- rhombohedral CaAl2TiO6 in No. 146: MACE-MPA-0 (machine-learned potential) bulk modulus 173 GPa
- monoclinic CsNaZnO2 in No. 15: PBEsol+D3(BJ) volume 15.9 Å³/atom
- hexagonal Ba3SrGa4Si4 in No. 187: GGA-PBEsol lattice constant c 4.946 Å, density 4.889 g/cm³, mean distance to the nearest neighbour 2.768 Å
- hexagonal TiPtAl in No. 194, +1.2% uniaxial strain along [11-20]: GGA-PBEsol lowest optical phonon at the zone centre (negative if imaginary) 77.55 cm⁻¹
- Fr2GeCl4 in I4/mmm: r²SCAN+SOC electron effective mass 0.26 m_e
- monoclinic Na3H3I2ClBr3 in No. 8: PET-OMat-S+D3(BJ) (machine-learned potential) volume 27.2 Å³/atom
- hexagonal VPtGa in No. 189: GGA-PBEsol formation energy -0.45 eV/atom
- monoclinic Cs2NiPdCoS4 in No. 12: HSE magnetic moment 0.11 μB/atom
- tetragonal strontium acetylide (SrC2) in No. 136: vdW-DF3-opt1 volume 19.9 Å³/atom [measured: SrC2 (I4/mmm): volume 19.09 Å³/atom (diffraction)]
- tetragonal CsNaIn2Si2 in No. 99: GAM lowest optical phonon at the zone centre (negative if imaginary) 48.92 cm⁻¹
- rhombohedral elemental manganese (Mn) in No. 166, +2% biaxial strain in the (0001) plane: DFT-LDA density of states within about 0.2 eV of the Fermi level 1.453 states/eV per atom, mean Fermi velocity 2.884 10⁵ m/s, energy relative to the unstrained cell 15.34 meV/atom, mean in-plane stress, positive in tension 11.75 GPa
- orthorhombic silver selenogallate (AgGaSe2) in No. 31: vdW-DF3-opt2 density of states within about 0.2 eV of the Fermi level 0.062 states/eV per atom
- tetragonal BaCaMgAu2 in No. 119: GGA-PBEsol (remark: without LO-TO splitting) highest zone-center phonon 246 cm-1
- orthorhombic Sn2GePb5 in No. 35: r²SCAN longest distance from Ge to its first shell of neighbours 2.793 Å
- Sn2PtS3Te3 in P3m1: HSE (remark: doubtful: it includes the strain energy of another functional's geometry) formation energy -0.25 eV/atom
- monoclinic ordered FeAl0.5Ga1.5 in No. 5: r²SCAN formation energy 0.00 eV/atom
- hexagonal AlLuO3 in No. 187: DD-r²SCANH calculated band gap 5.64 eV
- Cd5Sn3Se8 in R-3m, -3% biaxial strain in the (0001) plane: r²SCAN (remark: without LO-TO splitting) highest zone-center phonon 161 cm-1
- cubic ordered Ge2.5Si0.5N4 in No. 216, +0.75% biaxial strain in the (111) plane: GGA-PBEsol volume 9.8 Å³/atom
- tetragonal BaPdInSn2 in No. 107: GGA-PBEsol formation energy -0.66 eV/atom
- C15 TaV2 in No. 227, +1.6% biaxial strain in the (111) plane: r²SCAN volume 15.1 Å³/atom [measured: unstrained TaV2 (Fd-3m): volume 15.29 Å³/atom (diffraction)]
- trigonal Pb2BO3Br in No. 150: PET-OMAD-S (machine-learned potential) shear modulus (Hill average) 14.07 GPa, Young's modulus (Hill average) 36.64 GPa, elastic constant C11 66.28 GPa, elastic constant C12 38.54 GPa, elastic constant C13 14.35 GPa, elastic constant C33 35.98 GPa
- hexagonal stannic selenide (SnSe2) in No. 194: r²SCAN+D3(BJ) (remark: doubtful) extinction coefficient at 589 nm 1.742
- triclinic BaCuAgSnS3Se in No. 1: r²SCAN volume 25.5 Å³/atom
- trigonal AlBiCl6 in No. 149: HSE06+D3 volume 28.3 Å³/atom [measured: AlBiCl6 (P21/c): volume 29.79 Å³/atom (diffraction)]
- tetragonal Fe5Al4Si in No. 123, +3% biaxial strain in the (110) plane: PET-OMat-S (machine-learned potential) energy relative to the unstrained cell 20.76 meV/atom, mean in-plane stress, positive in tension 8.814 GPa
- hexagonal HfTa2Nb3N6 in No. 187: PET-OMat-S (machine-learned potential) bulk modulus 324 GPa
- trigonal niobium hemicarbide (Nb2C) in No. 164: GGA-PBEsol (remark: without LO-TO splitting) highest zone-center phonon 632 cm-1
- hexagonal Zr2Se in No. 194: optPBE-vdW lowest optical phonon at the zone centre (negative if imaginary) 81.88 cm⁻¹
- Sn2GeSi in R3m: HSE volume 28.0 Å³/atom
- triclinic Zn6Se2Te3S in No. 1: SevenNet-0+D3(BJ) (machine-learned potential) bulk modulus 59 GPa
- hexagonal Zr2AgZn6 in No. 191: r²SCAN volume 16.5 Å³/atom